1. LaTaN₂O in Pmc2₁, (010) surface plane, t_film = 11.3 Å: HSE06 hybrid DFT calculated smallest direct gap 2.763 eV; vs measured: bulk LaTaN2O (alloy, Imma): band gap = 2.0 eV (optical measurement)
2. ZnTiO₃ in P-1, (010) surface plane, t_film = 9.7 Å: HSE06 hybrid DFT calculated smallest direct gap 5.142 eV; vs measured: bulk ZnTiO3 (R-3): band gap = 3.1 eV